Computed values

[GGA-PBEsol] orthorhombic AuTe2Cl [Cmcm], at 1 GPa (remark: doubtful): D(E) averaged from about 0.2 eV below to about 0.2 eV above EF = 0.091 states/eV per atom
[GGA-PBEsol] NaCrO2 [C2/m], at 4 GPa: a-axis length = 4.992 Å, unit-cell parameter b = 2.959 Å, lattice parameter c = 5.536 Å, mass density = 4.574 g/cm3, average nearest-neighbor distance = 2.067 Å, min. O–1NN distance = 1.991 Å
[revTPSS] Lu4Bi3P [Pm-3m] (remark: doubtful): longitudinal sound velocity vl (polycrystalline) = 3.466 km/s, transverse sound velocity vt of the polycrystalline aggregate = 2.038 km/s, Debye temperature derived from elastic moduli = 223.8 K
[GGA-PBE] trigonal BiAlPAs [P3m1]: lowest zone-center optical phonon frequency (negative if imaginary) = 40.53 cm⁻¹
[PBE+D3(BJ)] trigonal WSTe [P-3m1], -2.25% biaxial strain in the (0001) plane: a-axis length = 3.246 Å, lattice parameter c = 13.10 Å, mass density = 9.544 g/cm3, average nearest-neighbor distance = 2.509 Å, min. W–1NN distance = 2.410 Å, longest W–neighbour distance in the first coordination sphere = 2.708 Å
[GGA-PBE] orthorhombic hafnium silicate [Cmmm]: average volume per atom = 10 Å3/atom; vs measured: HfSiO4 (I41/amd): volume 10.73 Å³/atom (diffraction)
[GW (G₀W₀@PBEsol)] orthorhombic TiGeO4 [Cmmm]: calculated lowest direct bandgap = 2.954 eV
[GGA-PBEsol] rhombohedral LiHV2O6 [R3], at 1.5 GPa: a-axis length = 4.655 Å, lattice parameter c = 13.52 Å, mass density = 4.042 g/cm3, average nearest-neighbor distance = 1.639 Å, mean radius of the first coordination shell around the vanadium site = 1.826 Å
[PBE+D3(BJ)] monoclinic ZrSnTe4 [P2/m]: a-axis length = 6.346 Å, unit-cell parameter b = 3.921 Å, lattice parameter c = 7.350 Å, mass density = 6.540 g/cm3, average nearest-neighbor distance = 2.904 Å, conventional unit cell angle β = 90.65 degrees
[PET-MAD-S 1.6 (machine-learned potential)] monoclinic Ge2HfN4 [P2_1/m]: average volume per atom = 14 Å3/atom
[GGA-PBE] hexagonal Au2Pt [P6_3/mmc] (remark: doubtful: it includes the strain energy of another functional's geometry): ΔEf = 0.2 eV atom⁻¹
[GGA-PBEsol] monoclinic SnSi7C5Ge3 [Pm], -1.5% biaxial strain in the (010) plane: longest Ge–neighbour distance in the first coordination sphere = 2.593 Å, lattice strain Δd/d0 of the (010) planes = 1.318 %
[GGA-PBE] monoclinic HfZrTi2Si4 [Pm], -1% biaxial strain in the (001) plane: D(E) averaged from about 0.2 eV below to about 0.2 eV above EF = 0.301 states/eV per atom, elastic strain energy = 2.844 meV per atom, mean in-plane stress (negative in compression) = -2.732 GPa
[r²SCAN] cubic Ti4PdPt3Sn4 [P-43m], +2.25% shear strain between [110] and [001]: hole effective mass (harmonic mean over directions) = 0.753 m₀, elastic strain energy = 2.186 meV per atom, shear stress τ = 1.575 GPa
[GGA-PBE] A15 Mo3Si [Pm-3n]: longitudinal sound velocity vl (polycrystalline) = 6.894 km/s, transverse sound velocity vt of the polycrystalline aggregate = 3.823 km/s, Debye temperature derived from elastic moduli = 516.8 K; vs measured: Debye temperature 560 K (polycrystal, calorimetric, low-temperature specific heat)
[GGA-PBEsol] Li2TaNbO6 [R-3], at 8 GPa (remark: doubtful: the k-points may have missed a band edge, or a crossing of bands): hole effective mass (harmonic mean over directions) = 0.807 m₀